Computed values

Formula; Space group; Case; Functional; Remark; Top optical phonon [cm⁻¹]; measured
TaPd2Ni; P4/mmm; -3.6% biaxial strain in the (001) plane; DFT (PBEsol); without LO-TO splitting; 266; -
Ag2Sn3; P-3m1; -; MACE-MPA-0 (machine-learned potential); without LO-TO splitting; 115; -
TlBiF6; R-3m; -; DFT (PBEsol); "doubtful: two programs disagree under PBEsol; without LO-TO splitting"; 521; -
ScVN2; R-3m; -; PET-MAD-S 1.6 (machine-learned potential); without LO-TO splitting; 650; -
GaAlIn2NAs3; Pmm2; -; HSE06 hybrid DFT; without LO-TO splitting; 516; -
SiO2; C2221; -; r2SCAN meta-GGA; without LO-TO splitting; 1262; SiO2 (P42/mnm): highest zone-centre phonon 966.2 cm⁻¹ (Raman)
Mg2Ta2Ti; I4/mmm; -; HSE06 hybrid DFT; without LO-TO splitting; 246; -
WRuAl2; Cmcm; -; DFT (PBEsol); without LO-TO splitting; 386; -